orthorhombic hafnium tin oxide (HfSnO$_4$) (Cmmm), (010) facet, 6.9 Å thick; GGA-PBE; γ$_{surf}$: 0.91 J/m²
triclinic SnGeSi$_2$O$_8$ (P1); GGA-PBE; mixing energy relative to GeSiO$_4$ and SnSiO$_4$ in the C2 structure: -5.974 meV atom⁻¹
orthorhombic InGa$_3$Sb$_2$As$_2$ (Amm2); GGA-PBE (remark: doubtful); G$_{Hill}$: 27.22 GPa; Young's modulus (Voigt–Reuss–Hill average): 68.96 GPa; isotropic Poisson ratio (VRH): 0.267; estimated Vickers hardness (empirical correlation): 4.110 GPa; v$_L$ (polycrystal): 4.036 km s⁻¹; transverse wave speed c$_T$ in a polycrystalline solid: 2.276 km s⁻¹
NbW3S5Se3 (Cm); rev-vdW-DF2 (remark: doubtful); N(E) within ~0.4 eV of E$_F$: 0.255 states/eV per atom
rock-salt YS(001) surface, 5.5 Å thick; r²SCAN; γ$_{surf}$: 0.60 J/m²
hexagonal indium gallium aluminum oxide (In$_2$GaAlO$_6$) (P$\bar{6}$m2), neutral antisite aluminum on the indium sublattice, relative to the pure elements, supercell of 40 atoms; DFT-LDA (remark: doubtful: it includes the strain energy of another functional's geometry); formation energy E$_f$: -2.70 eV
3R-NbS$_2$, 2D form, 5-layer; DFT-LDA; electron work function: 6.37 eV
tetragonal potassium yttrium cadmium nitride (KYCdN$_2$) (P$\bar{4}$m2); r²SCAN; V/N: 22.4 A^3/atom
B1 PbTe; r2SCAN+rVV10; maximum zone-centre phonon frequency ω$_{max}$ of the modelled cell: 77.93 cm-1
rutile-type OsO$_2$(001) surface, 11.2 Å thick; DFT-LDA (remark: doubtful: it includes the strain energy of another functional's geometry); γ$_{surf}$: 2.50 J/m²
tetragonal intermetallic IrCuAl$_4$ (I422); SCAN; N(E) within ~0.4 eV of E$_F$: 0.384 states/eV per atom
rock-salt TiN (Fm$\bar{3}$m); PBE+U; N(E) within ~0.4 eV of E$_F$: 0.386 states/eV per atom
Ni (Fm-3m), (110) surface, 3.7 Å film; GGA-PBEsol; N(E) within ~0.2 eV of E$_F$: 1.847 states/eV per atom; spin polarization near E$_F$: -81.38 %; maximum local spin moment: 0.814 Bohr magnetons
monoclinic PtPdGeSi(010) surface (P2$_1$/m), 5.4 Å thick; GGA-PBEsol; γ$_{surf}$: 1.48 J/m²
ZrN (I4/mmm), W substituting for Zr, under -0.75% of biaxial strain in the (001) plane, 1 in 16; GGA-PBE (remark: doubtful); N(E) within ~0.4 eV of E$_F$: 0.330 states/eV per atom
rhombohedral indium gallium zinc oxide (InGaZnO$_4$) (R3m), tin incorporated on the gallium sublattice, 1 of 4 replaced; r²SCAN (remark: doubtful: it includes the strain energy of another functional's geometry); substitution energy E$_{sub}$: 2.36 eV
Z-phase NbCrN(100) surface, 6.0 Å thick; CHGNet 0.3.0 (machine-learned potential); γ$_{surf}$: 1.60 J/m²
hexagonal titanium zinc tin nitride (Ti$_4$ZnSnN$_2$) (P$\bar{6}$m2), neutral antisite zinc on the tin sublattice, supercell size: 32 atoms; DFT-LDA; N(E) within ~0.4 eV of E$_F$: 0.493 states/eV per atom
rutile TiO$_2$(101) surface, 9.9 Å thick; PBE+U; calculated E$_g$: 2.70 eV; vs experimental value: bulk TiO2 (rutile, P42/mnm): band gap 3.05 eV
CrFeO3 (R-3), neutral Cr interstitial, 40-atom cell, from the pure elements; PW91 (remark: doubtful: it includes the strain energy of another functional's geometry); formation energy E$_f$: 0.83 eV
IrSi2, (111) film, about 10 Å thick, with Ge for the outermost Si; DFT-LDA; electron work function: 4.84 eV
trigonal indium gallium phosphide (InGaP$_2$) (P3m1), (11$\bar{2}$0) facet, 4.0 Å thick; PET-MAD-S 1.6+D3(BJ) (machine-learned potential); γ$_{surf}$: 0.70 J/m²
orthorhombic Au$_4$PbSiP$_4$ (Amm2); GGA-PBEsol; enthalpy of formation: -0.03 eV atom⁻¹
zirconium titanium selenide (Zr$_2$TiSe$_6$), 2D form; r²SCAN; maximum zone-centre phonon frequency ω$_{max}$ of the modelled cell: 276.3 cm-1